ordered Mg0.5Zn0.5O(100) slab (space group Pmn2_1), slab thickness = 6.5 Å by PBEsol → theoretical band gap 2.21 eV [experimental value: Mg0.5Zn0.5O (alloy, P63mc): band gap = 4.5 eV (film)]
TiNbC2 (space group R-3m), phosphorus incorporated on the carbon sublattice (P_{C}), sublattice concentration 1/14 by r²SCAN → substitution energy E_sub 1.33 eV
LaY5Nb2O14 (space group C2/m) by PBE (remark: doubtful: it includes the strain energy of another functional's geometry) → E_f -3.37 eV/atom
ordered Ga0.5Al0.5N(11-20) slab (space group P3m1), slab thickness = 7.8 Å by HSE06@PBE → CBM depth below vacuum 3.02 eV
ordered In0.6Ga0.4 (space group I4/mmm), tin incorporated on the indium sublattice (Sn_{In}) (12-fold site), sublattice concentration 1/15 by PBE (remark: doubtful) → substitution energy E_sub 0.17 eV
YNi2B2C(100) slab (space group I4/mmm), slab thickness = 3.5 Å by r²SCAN → work function φ 4.35 eV
ThSiO4 (space group I41/amd), (110) surface, 5.0 Å film by r²SCAN+SOC (remark: doubtful: it includes the strain energy of another functional's geometry) → surface energy σ 1.24 J m⁻²
CaIn2O4 (space group I4_1/amd), silver incorporated on the calcium sublattice (Ag_{Ca}), sublattice concentration 1/4 by PBEsol → substitution energy E_sub 6.90 eV
CaFe2P2, (101) thin film, ~7 Å thick by PBE (remark: doubtful) → average DOS within approximately ±0.2 eV of the Fermi level 1.096 states/eV per atom
rock-salt CsF (space group Fm-3m), neutral Cs vacancy, 32-atom cell, F-rich by SevenNet-0+D3(BJ) (machine-learned potential) → E_form -1.49 eV
Co2Pd (space group P-3m1), (11-20) surface, 6.6 Å film by PBE → surface energy σ 1.83 J m⁻²
K3SbS4 (space group I-43m) by r²SCAN → static dielectric constant 7.9